r2SCAN meta-GGA run on Mo2Cr3C2 (space group C2/m), -1.2% uniaxial strain along [100] finished: strain energy per atom = 1.614 meV atom⁻¹, longitudinal stress in uniaxial tension (+) or compression (−) = -3.762 GPa
BLYP run on cubic antiperovskite Ba3SnO, (001) in-plane biaxial strain of -1.5% finished: average volume per atom = 34.1 A^3/atom; vs experiment: unstrained Ba3SnO (Pm-3m): volume 32.34 Å³/atom (diffraction)
vdW-DF3-opt2 run on Ca2Ru2Zn (space group Immm) finished: calculated band gap = 0.00 eV
r2SCAN meta-GGA run on lead hafnate (PbHfO3) (space group P4mm, tetragonal) finished: conduction-band effective mass = 0.32 m_0
rev-vdW-DF2 run on Sb4Te3 (space group R-3m, rhombohedral), -2.25% biaxial strain parallel to (0001), zero out-of-plane strain finished: strain energy per atom = 11.07 meV atom⁻¹, mean in-plane stress σ∥ (positive = tensile) = -2.530 GPa
HSE06 hybrid DFT run on carbon (C) (space group C2/m, monoclinic), -0.5% [100] uniaxial strain finished: calculated band gap = 4.77 eV; vs experiment: unstrained C (diamond, Fd-3m): band gap 5.4 eV (298 K)
MACE-MPA-0+D3(BJ) (machine-learned potential) run on Ba4Hf3S10 (space group I4/mmm, tetragonal) finished: average volume per atom = 25.3 A^3/atom
PET-OMat-S+D3(BJ) (machine-learned potential) run on Cd5Hg2S6Se (space group R3m, rhombohedral) finished: heat of formation = -0.53 eV per atom
r2SCAN meta-GGA run on full-Heusler VFe2Al, (001) in-plane biaxial strain of -1% (remark: without LO-TO splitting) finished: ω_max(Γ) = 405 cm^-1
DFT (PBEsol) run on CoNi2In (space group I-4m2, tetragonal) finished: heat of formation = 0.05 eV per atom
DFT (PBEsol) run on CePdIn2 (space group Cmcm, orthorhombic) finished: heat of formation = -0.59 eV per atom
LAK run on cadmium orthogermanate (Cd2GeO4) (space group I4/mmm, tetragonal) finished: absorption edge at α = 10 μm⁻¹ = 3.373 eV, reflectivity at 589 nm = 13.96 %, index of refraction n for 589 nm light = 2.193, 589 nm extinction coefficient = 0.001, index of refraction n for 193 nm light = 2.023, 193 nm extinction coefficient = 0.476
optB86b-vdW run on CuAuSn8 (space group C222, orthorhombic) finished: calculated band gap = 0.00 eV
DFT (PBEsol) run on ordered Hf0.125Zr0.875 (space group Immm, orthorhombic), (100) in-plane biaxial strain of -1.2% finished: calculated band gap = 0.00 eV
rSCAN run on Au2CuSn (space group Fm-3m, cubic), pressure: 4 GPa finished: average volume per atom = 17.1 A^3/atom
GW (G0W0@r2SCAN) run on K2LiAg3V2O8 (space group P-4, tetragonal), (001) in-plane biaxial strain of +2% finished: calculated lowest direct band-gap energy E_dir = 3.345 eV
r2SCAN+rVV10 run on Cd5MnPt6 (space group Immm, orthorhombic) finished: net spin moment = 0.38 μB/atom
rVV10 run on krypton (Kr) (space group Fm-3m, cubic) finished: average volume per atom = 42.3 A^3/atom
OFR2 run on InCuFe2Se4 (space group I-42m) finished: net spin moment = 0.00 μB/atom
HSE06 hybrid DFT run on AgPtB (space group P-3m1, trigonal), -1% [11-20] uniaxial strain finished: calculated band gap = 0.00 eV
MACE-MPA-0+D3(BJ) (machine-learned potential) run on K4NiPdS4 (space group C2/m, monoclinic), (001) in-plane biaxial strain of -2.4% finished: average volume per atom = 22.2 A^3/atom
r2SCAN meta-GGA run on Cd3In2Al (space group Cmmm, orthorhombic) finished: first-shell In bond distance (max.) = 3.710 Å
HSE06 hybrid DFT run on Ba3Mn2S6 (space group I4/mmm, tetragonal), spins antiparallel between neighbouring (100) planes finished: calculated band gap = 0.00 eV
MACE-MPA-0 (machine-learned potential) run on Y3MnAl3Pb2 (space group P-62m) finished: heat of formation = -0.39 eV per atom
PBEsol+DMFT run on Hf3PdNi2 (space group P4/mmm) finished: calculated band gap = 0.00 eV
DFT (PBEsol) run on Ru3AlCo3 (space group R3m, rhombohedral), -3.6% [0001] uniaxial strain (remark: not the ground state) finished: net spin moment = 0.55 μB/atom
r2SCAN meta-GGA run on ordered Ga2Si0.75Ge0.25O (space group C2, monoclinic), (100) in-plane biaxial strain of +1.5% finished: unit cell dimension a = 7.051 Å, unit-cell edge length b = 10.68 Å, c-axis lattice parameter = 7.235 Å, mass per unit volume = 4.748 g/cm3, mean NN distance = 2.162 Å, minimum distance from Ga to its nearest neighbors = 2.087 Å
r2SCAN meta-GGA run on C4H4As8 (space group P21/c, monoclinic), pressure: 8 GPa finished: calculated band gap = 0.00 eV
PET-OMat-S (machine-learned potential) run on Pb3Zn2Se2Te3 (space group R3m, rhombohedral) finished: average volume per atom = 30.0 A^3/atom
DFT-LDA run on Fe7Ni (space group Pmmm) finished: net spin moment = 2.15 μB/atom
DFT (PBEsol) run on TlSe-type thallium indium disulfide finished: average volume per atom = 24.8 A^3/atom; vs experiment: TlInS2 (P63/mmc): volume 23.43 Å³/atom (diffraction)
DFT-LDA run on Ti2CoCu (space group P4/mmm), on the lattice of Ti2CoAu finished: calculated band gap = 0.00 eV